Q: What does DFT (r2SCAN) give for double perovskite La2MgPtO6?
A: The density is 7.89 g/cm³ and the cohesive energy is 5.98 eV/atom.

Q: What does DFT (PBE) give for hexagonal intermetallic LiTi5Sn3 [P-62m]?
A: The net moment is 0.00 μB/atom.

Task: estimate the hybrid DFT (HSE06) result for orthorhombic I1 O2 Pb1 Sb1 [Cmcm].
Answer: calculated band gap 2.50 eV
Experiment gives I1 O2 Pb1 Sb1 (alloy, I4/mmm) a band gap of 2.48 eV (UV/Vis diffuse reflectance).

Task: estimate the PBEsol, at 300 K with vibrations result for trigonal sodium uranium fluoride Na2U3F12 [P3].
Answer: volume at 300 K with vibrations by PBEsol 14.32 Å³ per atom